Computed values

PET-MAD-S 1.6 (machine-learned potential) predicts that ordered BaScAuTe<sub>2.5</sub>Se<sub>0.5</sub> (Pm) has a volume of 30.5 Å³/atom.
r2SCAN+rVV10 gives Co<sub>3</sub>InO<sub>8</sub>Tl (Cm) a volume of 10.6 Å³/atom.
DFT-PBEsol predicts that YBi3Mo4N12 (C2) has a volume of 15.4 Å³/atom.
hybrid DFT (HSE06) gives Ag<sub>3</sub>Cs<sub>4</sub>CuO<sub>4</sub> (Fmm2) a volume of 27.1 Å³/atom.
r2SCAN+D4 gives Br<sub>2</sub>CdCl<sub>2</sub>Rb<sub>2</sub> (I4/mmm) a volume of 32.9 Å³/atom.
PET-OMat-S (machine-learned potential) predicts that MoNb<sub>3</sub>NiTi (I4/mmm) has a volume of 16.4 Å³/atom.
DFT-PBEsol gives TiPt2CuAl2 (P2/m) a volume of 14.8 Å³/atom.
DFT-PBEsol gives ordered CuHg<sub>2</sub>AlTe<sub>0.5</sub>Se<sub>3.5</sub> (Pm) a volume of 25.5 Å³/atom.
PET-OMat-S (machine-learned potential) gives AgAl<sub>3</sub>AsPTe<sub>2</sub> (I2<sub>1</sub>2<sub>1</sub>2<sub>1</sub>) a volume of 26.4 Å³/atom.
r2SCAN+D3(BJ) gives CeH2P2O6 (P-3m1, No. 164) a volume of 13.7 Å³/atom. Experimentally, CeH2P2O6 (P-3m1) has a volume of 14.28 Å³/atom (293 K, diffraction).
r2SCAN+rVV10+SOC predicts that Rh<sub>4</sub>Ru (C2/m) has a volume of 13.6 Å³/atom.
DFT (r2SCAN) predicts that CsP<sub>2</sub>Ru<sub>2</sub> (I4/mmm) has a volume of 22.9 Å³/atom.
BEEF-vdW gives Al<sub>2</sub>NiO<sub>8</sub>Pt (Pmmm) a volume of 9.9 Å³/atom.
DFT-PBEsol predicts that Cu<sub>3</sub>Ga<sub>8</sub>Ge<sub>4</sub> (C2) has a volume of 16.6 Å³/atom.
DFT-PBEsol gives Ga<sub>5</sub>N<sub>3</sub>S<sub>3</sub> (Pmm2) a volume of 14.8 Å³/atom.
rVV10 predicts that WReS4 (Pmmn, No. 59) has a volume of 18.4 Å³/atom.